Task: estimate the r²SCAN+rVV10 result for tetragonal Fe2PCl (space group P4mm) ([110] axis strained uniaxially by +2%).
Answer: average DOS within approximately ±0.2 eV of the Fermi level 0.552 states/eV per atom, avg. Fermi velocity v_F 3.107 10⁵ m/s, degree of spin polarisation around E_F -2.20 % and max. atomic spin moment m_s 2.639 μB

Task: estimate the DFT (LDA) result for tetragonal ZnCuO2 (space group P-4m2) ((001) in-plane biaxial strain of +1%).
Answer: average DOS within approximately ±0.2 eV of the Fermi level 0.589 states/eV per atom, E(ε) − E(0) 0.435 meV per atom and mean in-plane stress (negative in compression) 0.674 GPa

Q: What does WC give for TaTiCrC (space group P-3m1)?
A: The average DOS within approximately ±0.2 eV of the Fermi level is 0.926 states/eV per atom.

Q: What does DFT-PBE give for rhombohedral PdCo (space group R-3m) ([0001] axis strained uniaxially by +2%)?
A: The average DOS within approximately ±0.2 eV of the Fermi level is 1.075 states/eV per atom, the avg. Fermi velocity v_F is 3.644 10⁵ m/s, the degree of spin polarisation around E_F is -72.51 % and the max. atomic spin moment m_s is 1.976 μB.
Measurements on unstrained PdCo (alloy, Fm-3m) find an ordered moment of 2 μB (for Co, neutron diffuse scattering).